1. Ag2CdSiTe4 [I-42m], (001) surface: r2SCAN IP 5.10 eV
2. Mo3Pt2N [P4_132]: r2SCAN total magnetic moment per atom 0.00 Bohr magnetons per atom
3. Mg4Au3Ge [P4/mmm], neutral V(Mg) center: r2SCAN vacancy-induced change in total magnetic moment 0.00 μ_B
4. MAB phase Mn2AlB2 [Cmmm], (010) surface: PET-MAD non-dissociative CH4 adsorption energy for structures optimised and evaluated with a machine-learning interatomic potential -0.46 eV
5. K2ZnGe2O6 [C222_1]: derived from HSE06, and from the study of self-trapping (r2SCAN, with the carrier's self-interaction removed) calculated bandgap minus the depth of the self-trapped hole (STH) level 2.61 eV
6. LaRhCu [Pnma]: r2SCAN K0 94 GPa
7. Tl3PbBi [C2/m]: r2SCAN+rVV10 V/N 30.4 Å3/atom
8. LaCu5Sn [P6_3/mmc]: r2SCAN density 8.49 g/cm3, energy above the lowest-energy combination of other phases 35 meV atom⁻¹, crystal binding energy relative to isolated atoms 4.06 eV/atom, density of states at the Fermi level 0.38 per eV per atom
9. Re7B3 [P63mc]: r2SCAN K0 389 GPa [measured: bulk modulus = 391 GPa (synchrotron X-ray diffraction under pressure)]
10. 1T-SiTe2 [P-3m1]: vdW-DF3-opt2 density 5.74 g/cm3, energy above the lowest-energy combination of other phases 68 meV atom⁻¹, density of states at the Fermi level 0.56 per eV per atom [measured: SiTe2 (CdI2 type, P-3m1): density = 4.39 g/cm³ (pycnometry)]
11. CsNdHgTe3 [Cmcm]: the study of doping limits (r2SCAN+rVV10, against HSE06's band edges) n-type doping limit below the conduction band minimum 0.277 eV, p-type dopability limit above the valence band edge -0.06 eV
12. Hf3NiO [Cmcm]: r2SCAN density 13.14 g/cm3, crystal binding energy relative to isolated atoms 6.68 eV/atom, density of states at the Fermi level 0.617 per eV per atom
13. KPO2NH [R-3]: r2SCAN V/N 13.0 Å3/atom
14. Pd4S [P-42_1c]: r2SCAN (remark: −2.01 eV and −1.73 eV on other faces) adsorption energy of CO calculated with the r²SCAN functional -2.10 eV
15. NaIn7Te4Se16 [I-4]: r2SCAN+rVV10 ΔHf -0.45 eV/atom
16. Ga7Ti8RuF48 [P-1]: HSE06 maximum magnetic moment on an individual atom 0.72 μ_B, μ_0M_s 0.09 T
17. La2SnO [P4/nmm]: r2SCAN+rVV10 ΔHf -2.12 eV/atom
18. Li12Cd6In [R-3], (5-3-22)-oriented surface: r2SCAN work function 3.32 eV
19. Ti4N [Cmmm], dilute Sc solute: r2SCAN Sc solution enthalpy 0.52 eV, enthalpy of dissolution per Sc atom at saturation 0.54 eV, lattice volume change per dissolved scandium atom 5.4 Å³
20. Ba3AgCr4(PO4)8 [P1]: r2SCAN+U V/N 13.1 Å3/atom
21. BiAl2S4 [P4/nnc]: r2SCAN+rVV10 K0 29 GPa
22. LuB4 [P4/mbm], (221)-oriented surface: r2SCAN+rVV10 surface energy γ 2.18 J m-2
23. Ba3Nb2S7 [I4/mmm]: r2SCAN K0 74 GPa
24. Mn3Co2RhAs3 [Amm2]: r2SCAN ΔHf -0.36 eV/atom
25. CrNi6Ga [P4/mmm]: r2SCAN total magnetic moment per atom 0.17 Bohr magnetons per atom
26. GaAl2N3 [Cm]: HSE06 calculated band gap 4.72 eV [measured: GaAl2N3 (alloy, P63mc): band gap = 4.87 eV (film, optical transmittance and reflectance)]
27. GaAlSb2 [P-4m2]: r2SCAN V/N 29.2 Å3/atom
28. Ba2MgTi3O9 [P4/mmm]: r2SCAN+rVV10 density 5.38 g/cm3, energy above the lowest-energy combination of other phases 172 meV atom⁻¹, crystal binding energy relative to isolated atoms 6.35 eV/atom
29. SrBe2N2 [I4/mcm], start: r²SCAN: G0W0@r2SCAN minimum direct gap from r²SCAN-based G₀W₀ 3.72 eV, lowest direct bandgap relative to the fundamental bandgap (one-shot GW from r2SCAN) 0.15 eV
30. tetragonal PbTeO3, neutral V(O) center: r2SCAN+rVV10 vacancy-induced change in total magnetic moment 0.00 μ_B
31. TiNbGa [P6_3/mmc]: HSE06 calculated band gap 0.00 eV
32. GaAl2P3 [Cc], Co on Ga's site: the study of a defect (r2SCAN, against HSE06's band edges) defect formation energy for a midgap Fermi level, minimized over the allowed atomic chemical potentials 1.54 eV, formation energy of the defect on its preferred site (Fermi level at midgap, most favourable chemical potentials) 1.54 eV